{"formula": "AlB2-type MgB2", "sg": "P6/mmm", "expt.": "formation enthalpy = -55.66 kJ/mol (calorimetry)", "xc": "PET-MAD-S 1.6 (machine-learned potential)", "formation energy per atom [eV atom⁻¹]": -0.20}
{"formula": "BaAgAs (11-20) surface", "sg": "P63/mmc, No. 194", "case": "4.6-Å-thick slab", "xc": "HSE06", "calculated band-gap energy [eV]": 1.33}
{"formula": "Li16Ta2P8O", "sg": "R-3, No. 148", "xc": "PBEsol", "formation energy per atom [eV atom⁻¹]": -0.82}
{"formula": "CoPtSi4 (11-20) surface", "sg": "R-3m, No. 166", "case": "3.9-Å-thick slab", "xc": "PBEsol", "remark": "doubtful: it includes the strain energy of another functional's geometry", "surface energy γ [J/m²]": 1.59}
{"formula": "Cd2SSe", "sg": "Cm", "xc": "SevenNet-0 (machine-learned potential)", "average volume per atom [Å3/atom]": 28.1}
{"formula": "ordered CdS0.25Se0.25Te0.5 (11-20) surface", "sg": "R3m, No. 160", "case": "6.6-Å-thick slab", "xc": "PET-OMat-S (machine-learned potential)", "surface energy γ [J/m²]": 0.22}
{"formula": "wulfenite (PbMoO4)", "sg": "I41/a", "expt.": "volume = 14.90 Å³/atom (diffraction)", "xc": "PET-OMat-S (machine-learned potential)", "average volume per atom [Å3/atom]": 15.5}
{"formula": "ordered NaTa0.5Nb0.5O3", "sg": "R3, No. 146", "xc": "SCAN", "calculated band-gap energy [eV]": 3.05}